LDA gives wurtzite AlSb in P63mc (remark: doubtful) a static dielectric constant of 12.8. Measurements on AlSb (F-43m) find a static permittivity of 12.04.
PBEsol gives Cd5HgSe6 in Cm (-1.2% uniaxial strain along [100]) a volume per atom of 28.3 Å³/atom.
LAK predicts that TaNbCo$_6$ in P$\bar{6}$m2, No. 187 (biaxial ε$_∥$ = +2.4%, (0001) plane) has a density of states within about 0.2 eV of the Fermi energy of 0.821 states/eV per atom.
PBEsol predicts that NaLiS$_2$ in P3m1, No. 156 (biaxial ε$_∥$ = +1.5%, (0001) plane) has an out-of-plane strain ε$_⊥$ for the (0001) orientation of -0.484 %.
PBE gives LiInTe$_2$ in P$\bar{4}$m2, No. 115 (remark: doubtful) a static dielectric constant of 10.7. Measurements on LiInTe2 (tetragonal, I-42d) find a static permittivity of 7.9.
PBE gives MoAg in Cmmm (+1% uniaxial strain along [001]) a maximum distance from Mo to its first-shell neighbors of 3.328 Å and a mean lateral strain ε$_{lat}$ of -0.281 %.
rev-vdW-DF2 predicts that SnReSe$_4$ in P3m1, No. 156 (under 1 GPa) has a density of states within about 0.2 eV of the Fermi energy of 0.497 states/eV per atom, a DOS spin polarization near E$_F$ of 54.33 % and a maximum atom-resolved spin moment of 0.835 Bohr magnetons.
r2SCAN predicts that SrNbO$_3$ in I4/mcm, No. 140 (under 2.5 GPa) has a volume per atom of 12.9 Å³/atom. Experimentally, SrNbO3 (Pnma) at ambient pressure has a volume of 13.07 Å³/atom (diffraction).
PBEsol gives Al3SbAs2 in P3m1 an elastic modulus C$_{13}$ of 34.50 GPa, an elastic modulus C$_{33}$ of 126.9 GPa and an elastic modulus C$_{44}$ of 30.40 GPa.
PBEsol predicts that Mg$_3$Cd$_2$O$_5$ in Immm, No. 71 (biaxial ε$_∥$ = +1%, (001) plane) has a directional harmonic mean hole mass ⟨1/m$_h$*⟩⁻¹ of 1.551 m0, an E(ε) − E(0) of 1.798 meV/atom and an average in-plane normal stress (+ tensile, − compressive) of 2.612 GPa.
PBEsol predicts that Sr$_2$HfPbO$_6$ in Fm$\bar{3}$m, No. 225 has a computed minimum direct energy gap of 2.596 eV.
r2SCAN predicts that HfW$_2$TiO$_8$ in P2/m, No. 10 has a shortest W nearest-neighbour distance of 1.914 Å and a maximum distance from W to its first-shell neighbors of 2.047 Å.